[PET-MAD-S 1.6 (machine-learned potential)] orthorhombic BaPdSn2 in Pnma: total energy with respect to the Cmcm structure = 115.8 meV/atom
[r2SCAN] hexagonal MgLa2N in P6_3/mmc: formation energy from the elements = -0.75 eV atom⁻¹
[r2SCAN] triclinic In5SnSb2AsTe in P1: computed electronic band gap = 0.00 eV
[PBEsol] tetragonal Ca4BiS2Cl in I4/mmm: single-crystal elastic constant C13 = 17.38 GPa, single-crystal elastic constant C33 = 96.23 GPa, single-crystal elastic constant C44 = 22.28 GPa, ν (Hill average) = 0.236, polycrystalline P-wave velocity = 4.733 km s⁻¹, transverse acoustic velocity vT in polycrystalline form = 2.783 km s⁻¹
[SOGGA11] orthorhombic Cu2Au6In in Immm (remark: doubtful: it relaxed to a cell whose proportions differ from the given one's by over 8%): volume per atom = 16.9 A^3/atom
[PBEsol] monoclinic Ca2CoNi3 in C2/m, +3.6% uniaxial strain along [010], other dimensions held: mean distance to the closest neighbouring atom = 2.622 Å, shortest Co–neighbor distance in the first coordination shell = 2.472 Å, first-shell Co bond distance (max.) = 2.507 Å
[r2SCAN] Ta4Re in I4/m, at 10 GPa: computed electronic band gap = 0.00 eV
[r2SCAN] tetragonal ZrMn2Pd9 in P4/mmm, +1.2% uniaxial strain along [100]: near-Fermi-level density of states (DOS, window half-width ≈ 0.4 eV) = 0.627 states/eV per atom, degree of spin polarisation around EF = -9.25 %, highest spin moment of any atom = 4.202 μ_B
[r2SCAN] Na2MnTeO6 in R3, spins ferromagnetic: unit-cell parameter a = 5.108 Å, length of lattice vector c = 15.79 Å, theoretical density = 4.531 g/cm3, mean distance to the closest neighbouring atom = 1.985 Å
[HSE12] GdAsO4 in I41/a: CBM effective mass = 0.44 mₑ
[HSE06] InGa2Se4 in P-42m: computed electronic band gap = 0.00 eV
[optB88-vdW] monoclinic Ca2ZnNSb in P2_1/m, +0.5% biaxial strain in the (100) plane: volume per atom = 22.2 A^3/atom
[MACE-MPA-0 (machine-learned potential)] trigonal ordered Hf0.5Zr0.5Fe2 in P-3m1, on the lattice of HfTiFe4: single-crystal elastic constant C44 = 54.37 GPa, ν (Hill average) = 0.350, polycrystalline P-wave velocity = 5.195 km s⁻¹, transverse acoustic velocity vT in polycrystalline form = 2.496 km s⁻¹, Debye temperature from elastic constants = 350.2 K
[HSE06] Y2Zr6SO in Fm-3m (remark: doubtful: it includes the strain energy of another functional's geometry): formation energy from the elements = -0.92 eV atom⁻¹
[vdW-DF-C09] orthorhombic Cs2GeClBr3 in Immm, -2% biaxial strain in the (001) plane: CBM effective mass = 0.17 mₑ
[HSE06] VSe in Cmcm, +1.5% uniaxial strain along [010]: net magnetization = 0.00 μ_B/atom
[Hartree-Fock] Li2CuSbS4 in Pc, -1% biaxial strain in the (001) plane: median optical excitation energy = 14.15 eV
[vdW-DF3-opt2] TiS in P-6m2, at 4 GPa: volume per atom = 14.3 A^3/atom [experiment: TiS (R-3m) at ambient pressure: volume 14.86 Å³/atom (diffraction)]
[r2SCAN] hexagonal LaAlSiO in P6_3mc, at 2.5 GPa: volume per atom = 19.3 A^3/atom
[LDA] orthorhombic CO2 in Pnma (remark: without LO-TO splitting): highest-frequency Γ mode without LO–TO splitting = 2439 cm⁻¹ [experiment: CO2 (alpha-CO2 (cubic), Pa-3): highest zone-centre phonon 2344 cm⁻¹ (film, 65 K, infrared transmission spectroscopy)]
[WC] monoclinic La2AlLuO6 in Pm, -1% uniaxial strain along [001]: CBM effective mass = 0.55 mₑ
[DD-PBE0] rhombohedral HfTiFe3As2 in R3m: strong-absorption onset (α = 10 μm⁻¹) = 1.281 eV, R(589 nm) = 54.98 %, refractive index at 589 nm = 4.851, k at 589 nm = 2.977, refractive index at 193 nm = 2.090, k at 193 nm = 2.277
[PET-OMat-S+D3(BJ) (machine-learned potential)] rhombohedral HgIn4As4Se in R3m: compression modulus = 52 GPa
[r2SCAN] tetragonal CrPt3 in I4/mmm, spins parallel: net magnetization = 0.56 μ_B/atom [experiment: CrPt3 (Cu3Au type, Pm-3m): saturation moment per atom 0.545 μB (0 K, ordered state)]